Simulation summary

Compound  Symmetry  System  Functional  Remark  Calculated band gap [eV]  measured
Pb2WO5  C2/m  -  r²SCAN  -  3.4  band gap = 3.9 eV (powder, UV/Vis reflectance absorption edge)
CuAuF5  P-1  -  r²SCAN  -  0.8  -
K3GaS3  P21/c  -  DD-r2SCANH with spin-orbit coupling  -  5.2  -
ordered Ba0.5Ca0.5Al2O4  Imm2  -  HSE06  -  6.3  -
Cu4CdP10  R3m  -  r²SCAN  -  0.0  -
RhSbAs  P2_1/c  -  HSE06  -  0.6  band gap = 0.4 eV (ceramic, 300 to 500 K, thermal gap, approximate, resistivity vs temperature)
Ag(SO2)(AsF6)  P21/c  -  HSE06  -  4.3  -
2H-LiNbS2  P6_3/mmc  -  r2SCAN+rVV10  -  0.8  -
ZrW2O8  C2/m  -  HSE06  -  4.7  ZrW2O8 (P213): band gap = 4.0 eV (powder)
ordered Ga0.5Al0.5Sb  R3m  -  HSE06+D3  -  1.2  -
Sm3Ru2Ge4  C2/m  -  r²SCAN  4f levels left out  0.0  -
ScInTe3  Cmc2_1  -  HSE06  -  1.3  -
ordered Cd0.2Zn0.8O  Cmc2_1  -  HSE06+D3  -  2.1  -
ordered CdTe0.8S0.2  R3m  start: r²SCAN  GW (G0W0@r2SCAN)  -  1.4  -
SrLaMgRuO6  Pc  -  HSE06  -  2.7  -
BaPdS2  Cmcm  -  r2SCANh  -  1.1  -
Ga3AlP4  I-42m  -  G0W0 with spin-orbit coupling  -  2.4  -
La36TaW5O72  P-1  -  HSE06  -  0.0  -
Mg2Pd5Sb  Pbam  -  r²SCAN  -  0.0  -
Zr11VO24  P1  -  HSE06  -  3.4  -
Ag3SbSe2S2  C2  -  HSE06 with spin-orbit coupling  -  1.1  -
Zr2Ni2GaSb  I-42d  -  r²SCAN  -  0.7  -
PbZn26S27  F-43m  -  r2SCANh  -  2.1  -
CaHg7Zn8S16  P1  -  r2SCANh  -  1.6  -